crystal & space group & case & functional & result & experimental value \\
\hline
CuGeAsTe & C2/m & - & r²SCAN+rVV10 & net spin moment 0.00 μB per atom & - \\
Sc3InO6 & R3 & - & r²SCAN & net spin moment 0.00 μB per atom & - \\
Ru4ZnGa2Sn & P4/mmm & (001)-oriented surface & r²SCAN+rVV10 & work function φ 4.45 eV & - \\
MgGeO3 & R3c & - & HSE & computed bandgap energy 4.68 eV & MgGeO3 (Pbca): optical gap 5.68 eV (polycrystal, 295 K, diffuse reflectance) \\
NiAl3Si2O10 & P-1 & - & r²SCAN & net spin moment 0.00 μB per atom & - \\
Co3ZnSn2 & P-6m2 & - & r²SCAN & net spin moment 0.00 μB per atom & - \\
Y5SiSe4 & Immm & (105) surface & r²SCAN & surface energy per unit area 0.64 J/m^2 & - \\
BaIr4Sb12 & Im-3 & (100)-oriented surface & r²SCAN+rVV10 & surface energy per unit area 0.77 J/m^2 & - \\
MgIrZn & Imma & - & r²SCAN & shear modulus of elasticity 60 GPa; tensile modulus 158 GPa & - \\
CuVO4 & P-1 & - & r²SCAN+U & bulk elastic modulus 117 GPa & - \\
MnCoSb2 & P-3m1 & - & r²SCAN & bulk elastic modulus 88 GPa & - \\
Al6C3N2 & R-3m & - & HSE & computed bandgap energy 0.36 eV & - \\
ordered Na0.5Li0.5InTe2 & I-4 & - & HSE06+D3 & E_form -0.66 eV atom⁻¹ & - \\
RbNa2Th6Mg8P8N6H & R3m & - & r²SCAN+rVV10 & computed bandgap energy 0.06 eV & - \\
Ru8ZnGa23 & C2/m & - & r²SCAN & bulk elastic modulus 121 GPa & - \\
NiNb2O6 & P4_2/mnm & - & HSE & net spin moment 0.00 μB per atom & - \\
K2VSbSe2S3 & Pnma & - & r²SCAN+rVV10 & atomic volume 28.5 Å^3/atom & - \\
RhAsSe & P213 & elements: metals & r²SCAN & minimum anti-site pair energy 4.65 eV & - \\
Nb3Ni6Al2 & Im-3m & (321)-oriented surface, no spin & r²SCAN & surface energy per unit area 2.48 J/m^2 & - \\
Cd9In14GeS32 & C2/m & (100)-oriented surface & r²SCAN & surface energy per unit area 0.58 J/m^2 & - \\
Zr5AsP3 & Cm & - & r²SCAN & shear modulus of elasticity 53 GPa; tensile modulus 135 GPa & - \\
CaTe2O7 & Imma & - & HSE & computed bandgap energy 2.85 eV & - \\
TiGe2O6 & C2 & - & r²SCAN & density 3.55 g/cc; ΔE vs. competing phases 82 meV/atom; atomization energy per atom 5.52 eV atom⁻¹ & - \\
CuMgZnAlS4 & I-4 & - & r²SCAN & density 3.25 g/cc; ΔE vs. competing phases 17 meV/atom; atomization energy per atom 3.94 eV atom⁻¹ & - \\